With DFT-r2SCAN, we obtain for HfIr5Cd4 in P4/mmm, tetragonal (remark: doubtful) a theoretical density of 15.75 g/cm^3 and a c lattice constant of 15.79 Å. With CAM-B3LYP, we obtain for C5H3ClN2O2 in P1, triclinic (8 GPa) a theoretical band gap of 6.09 eV. Calculations on Ga2AlP2As in I4/mmm, tetragonal with DFT-PBEsol (remark: without LO-TO splitting) yield a highest-frequency Γ mode without LO–TO splitting of 268 cm-1. With M08-SO, we obtain for Na3BrI2 in Cm a theoretical band gap of 5.93 eV. Calculations on Zr3NbAl2C2 in P-3m1, trigonal (P-3m1 atomic arrangement with 17% mixed pairs) with MACE-MPA-0 (machine-learned potential) yield a vt (polycrystal) of 3.836 km s⁻¹ and a Debye temperature from elastic constants of 497.2 K. With DFT-PBEsol, we obtain for MgCo2Ge in P4/mmm, tetragonal a theoretical density of 7.456 g/cm^3, an average distance from each atom to its closest neighbor of 2.497 Å, a lattice parameter a of 3.995 Å, a c lattice constant of 2.997 Å and an average Ge-site bond length (14 nearest neighbors) of 2.662 Å. With DFT-r2SCAN, we obtain for Ga4AlBAs6 in P3m1, trigonal (at the lattice parameters of Ga4AlBP6) a polycrystalline shear modulus in the Voigt-Reuss-Hill approximation of 53.97 GPa, an E_VRH of 142.2 GPa, an elastic stiffness c11 of 206.5 GPa, an elastic stiffness c12 of 87.66 GPa and an elastic stiffness c13 of 84.06 GPa. With PET-MAD-S 1.6 (machine-learned potential), we obtain for TaHf6 in I4/mmm, tetragonal a ΔHf of 0.11 eV atom⁻¹. With PET-OMAD-S (machine-learned potential), we obtain for PbHgTe2 in Amm2, orthorhombic (remark: doubtful: it includes the strain energy of another functional's geometry) a ΔHf of -0.11 eV atom⁻¹. With PET-OMat-S (machine-learned potential), we obtain for HfS2 in Pca21, orthorhombic a mean atomic volume of 19.9 Å³ per atom. With DFT-r2SCAN, we obtain for Sr2AsI in R-3m, rhombohedral an electron effective mass of 0.43 m_0. With DFT-r2SCAN, we obtain for Pb2SnTi3O9 in Cmmm, orthorhombic a lattice parameter a of 5.563 Å, a lattice parameter b of 16.69 Å, a c lattice constant of 3.933 Å, a theoretical density of 7.466 g/cm^3 and an average distance from each atom to its closest neighbor of 2.127 Å. Experiment gives VPt3 (Pm-3m) at ambient pressure a volume of 14.49 Å³/atom (diffraction). Calculations on VPt3 in Pm-3m, cubic (6 GPa) with PET-OMat-S (machine-learned potential) yield a mean atomic volume of 14.7 Å³ per atom. Calculations on L12 TiRh3 (+3.6% shear deformation between [110] and [001]) with DFT-PBEsol yield a near-Fermi-level density of states (DOS, window half-width ≈ 0.2 eV) of 0.930 states/eV per atom, an average vF of 4.008 10⁵ m/s, an energy relative to the unstrained structure of 10.37 meV atom⁻¹ and a shear stress of 6.785 GPa. With PBEsol+SOC, we obtain for Sc4TaNbCo6 in I4/mmm, tetragonal a near-Fermi-level density of states (DOS, window half-width ≈ 0.4 eV) of 0.854 states/eV per atom, a largest local spin magnetic moment μ_spin of 0.791 μB and a maximum on-site orbital magnetic moment (absolute value) of 0.044 μB. With DFT-PBEsol, we obtain for Y4PtAl3 in Pmm2 a mean atomic volume of 23.3 Å³ per atom.